Simulation summary

At the DFT-PBEsol level, Ga3Ge in Fm-3m (remark: doubtful: the k-mesh, or the interpolation on it, may be too coarse) shows an electronic DOS in a window of about ±0.2 eV centered on the Fermi energy of 0.352 states/eV per atom and an average Fermi velocity of 13.21 10⁵ m/s.
At the AM05 level, Hg2Cd4Se4TeS in Cm (remark: doubtful: it includes the strain energy of another functional's geometry) shows a formation energy from the elements of -0.42 eV atom⁻¹.
At the PET-OMAD-S (machine-learned potential) level, MgSrNH in R3m shows a formation energy from the elements of -0.57 eV atom⁻¹.
According to DFT (r2SCAN), trigonal NbLiO3 (+1% biaxial strain in the (0001) plane) has a length of lattice vector a of 5.189 Å, a lattice constant c of 13.81 Å, a mass per unit volume of 4.575 g cm⁻³, an average nearest-neighbor distance of 1.921 Å, a shortest Li nearest-neighbour distance of 2.081 Å and a longest Li–neighbour distance in the first coordination sphere of 2.249 Å. When unstrained NbLiO3 (R3c) is measured, a = 5.148, c = 13.848 Å (powder XRD) and the density is 4700 kg/m³ (single crystal, trigonal 3m).
According to Tersoff (force field), GeSi3 in P2/m (-1.5% biaxial strain in the (010) plane) has an E_strained − E_unstrained of 5.625 meV per atom and an average in-plane stress (σxx + σyy)/2 (tensile > 0) of -2.964 GPa.
At the DFT (r2SCAN) level, NaLaOSe in P4/nmm shows a lowest zone-centre optic mode frequency (negative when imaginary) of 54.10 cm⁻¹, a mean high-frequency relative permittivity of 4.870, a directionally averaged long-wavelength refractive index of 2.207 and a birefringence Δn (ne − no) of -0.105.
According to hybrid DFT (HSE06), Ag2GaBS4 in I-4 has a computed smallest valence-to-conduction band gap at the same k-point of 2.974 eV and a harmonic average of the effective mass of holes over crystal directions of 0.804 m0.
According to DFT-PBEsol, CuLa2Ge in Fm-3m has an electronic DOS in a window of about ±0.2 eV centered on the Fermi energy of 0.873 states/eV per atom, an average Fermi velocity of 2.920 10⁵ m/s, a modulus of rigidity (Hill average) of 19.08 GPa, a Young's modulus (Voigt–Reuss–Hill average) of 52.03 GPa, an elastic modulus C11 of 82.80 GPa and an elastic modulus C12 of 53.94 GPa.
At the DFT (LDA) level, GaSb in Cmc21 shows a cell volume per atom of 27.8 Å³ per atom.
At the DFT (LDA) level, SnGa2AuSr in Imm2 shows an electronic DOS in a window of about ±0.2 eV centered on the Fermi energy of 0.279 states/eV per atom.
According to MACE-MPA-0 (machine-learned potential), Hf4AsGeN2 in P-6m2 has a B0 of 156 GPa.
According to DFT-PBEsol, PbNi5 in R32 (on the lattice of Pd5Pb) has a lowest zone-centre optic mode frequency (negative when imaginary) of -51.55 cm⁻¹.